compound	symmetry	case	functional	calculated band gap E$_{g}$ [eV]	experiment
tetragonal WNiSi$_{2}$	P4/mmm	-	r2SCAN meta-GGA	0.00	-
tetragonal RbMg$_{2}$AsSe	I$\bar{4}$m2	-1% biaxial strain in the (001) plane	HSE06 hybrid DFT	1.42	-
hexagonal Mn$_{5}$Ge$_{3}$	P6$_{3}$/mcm	-	DFT (PBE)	0.00	band gap 0 eV (metallic, no gap)
cubic GaAs	-	-	GW (G0W0@LDA)	0.98	band gap 1.4 eV (cubic, 298 K)
SnMoSe4	P-6m2	on the lattice of SnMoS4	rev-vdW-DF2	0.00	-
half-Heusler HfCoBi	-	-	r2SCANh	1.50	-
rhombohedral ScAlO$_{3}$	R$\bar{3}$c	at 10 GPa	PBEsol0	6.61	-
orthorhombic ordered Sn$_{0.5}$Si$_{0.5}$O$_{2}$	Cmmm	-1.5% biaxial strain in the (001) plane	revTPSS	2.41	-
monoclinic InSb$_{3}$SeTe$_{5}$	Cm	-	rSCAN	0.00	-
orthorhombic Cu$_{4}$CoNiSn$_{2}$	Amm2	-2.4% uniaxial strain along [001]	DFT (PBE)	0.00	-
tetragonal ordered Ga$_{0.75}$Al$_{0.25}$P	P$\bar{4}$m2	-	RPBE	1.70	-
In5Al3N8	C2/m	+1% biaxial strain in the (010) plane, other dimensions held	DFT (PBEsol)	1.02	-
monoclinic La$_{3}$LiAu$_{2}$O$_{6}$	C2/m	-	revPBE	3.10	-
orthorhombic BaZn$_{2}$	Imma	-3% biaxial strain in the (001) plane	DFT (PBEsol)	0.00	-
BiAlO3	R3c	on the lattice of BiRuO3	PW91	2.66	-
BiSbS$_{3}$	-	atomically thin sheet, +0.8% biaxial strain in its plane	WC	0.69	-
tetragonal Mn$_{2}$As	P4/nmm	spins alternating (110) planes	r2SCAN meta-GGA	0.00	-
hexagonal ordered AlSe$_{0.5}$S$_{0.5}$	P$\bar{6}$m2	P-6m2 order with 0% unlike pairs	HSE06 hybrid DFT	1.92	-
trigonal HfTaCN	P3m1	P3m1 order with 62% unlike pairs	DFT (PBEsol)	0.00	-
MoSeTe	-	atomically thin sheet	HSE06 hybrid DFT	1.68	-
HfZr2TiO8	Amm2	at 12 GPa	DFT (PBE)	2.76	-
trigonal In$_{6}$AsSb$_{5}$	P3m1	-	r2SCAN meta-GGA	0.00	-
GaAlN2	Cm	-0.5% uniaxial strain along [010]	HSE06@PBE	4.26	-
monoclinic ordered Sn$_{0.25}$Ge$_{0.5625}$Si$_{0.1875}$	Cm	-3% biaxial strain in the (100) plane	HSE06 hybrid DFT	0.29	-